First-principles data

| Crystal | Space group | Case | Functional | Remark | Volume [Å³/atom] | experiment |
|---|---|---|---|---|---|---|
| AlCuS2 | R-3m | - | PBEsol | - | 18.3 | AlCuS2 (I-42d): volume 18.57 Å³/atom (diffraction) |
| beta-lead(II) oxide | - | under an applied pressure of 4 GPa | r2SCAN+rVV10 | - | 17.4 | PbO (Pbcm) at ambient pressure: volume 19.08 Å³/atom (diffraction) |
| Bi2Se3 | C2/m | at 2 GPa | vdW-DF2 | - | 30.8 | Bi2Se3 (R-3m) at ambient pressure: volume 28.38 Å³/atom (diffraction) |
| BaSrCa<sub>4</sub>P<sub>2</sub>Bi<sub>2</sub> | #107 | - | PBEsol | - | 35.5 | - |
| HfTaV<sub>2</sub>O<sub>6</sub> | #146 | - | PBEsol | not the ground state; doubtful: it relaxed to a cell whose proportions differ from the given one's by over 8% | 10.9 | - |
| Sr2ZrTiO6 | P4mm | - | rigid-ion Morse (force field) | doubtful | 13.3 | - |
| Nb<sub>5</sub>Ta | #189 | - | r2SCAN-L | - | 18.7 | - |
| Sc4SnGeSe2 | P2/m | - | AM05 | - | 21.3 | - |
| MnNi<sub>7</sub> | #225 | under an applied pressure of 4 GPa | HSE06 | - | 11.1 | - |
| PbCdSn4S6 | P2/m | - | optPBE-vdW | - | 25.2 | - |
| Ti<sub>5</sub>Ga<sub>3</sub> | #65 | - | PET-MAD-S 1.6 (machine-learned potential) | - | 16.0 | Ti5Ga3 (P63/mcm): volume 16.55 Å³/atom (diffraction) |
| FeMg<sub>6</sub>Ge<sub>2</sub> | #189 | - | PBEsol | - | 18.3 | - |
| Nb<sub>3</sub>Ru | #123 | - | PBEsol | - | 16.3 | - |
| Pd<sub>7</sub>Al | #139 | - | EAM (force field) | - | 14.9 | - |
| hydrogen chloride | #62 | - | rev-vdW-DF2 | doubtful: two programs disagree under rev-vdW-DF2 | 18.4 | HCl (Cmc21): volume 19.77 Å³/atom (diffraction) |
| YSn2 | Cmcm | +2.4% biaxial strain in the (001) plane | PBEsol | - | 26.0 | - |
| MgZrN2 | I41/amd | - | BEEF-vdW | - | 11.6 | - |
| Ni<sub>2</sub>CoAl<sub>3</sub> | #123 | - | SCAN+rVV10 | - | 11.4 | - |
| CaIn2GeO6 | R3 | R3 order with 60% unlike pairs | r2SCAN | - | 12.7 | - |
| Sc<sub>2</sub>AuS | #63 | - | PET-OMat-S (machine-learned potential) | - | 19.4 | - |
| BeSiAs<sub>2</sub> | #38 | - | MS1 | - | 19.1 | - |
| V<sub>5</sub>Ir<sub>4</sub>Pd | #123 | - | PBEsol | - | 13.5 | - |
| SnGe | Amm2 | -1% uniaxial strain along [100] | PBEsol | - | 22.5 | - |
| Hf3Co2Pt2Si5 | Pmm2 | - | r2SCAN | - | 16.5 | - |